C18H12Cl2N2O4 (P-1): calculated and measured properties

Volume. Calculations give 9.77 Å³/atom with r²SCAN+rVV10. Experiment gives 10.39 Å³/atom (293 K, diffraction).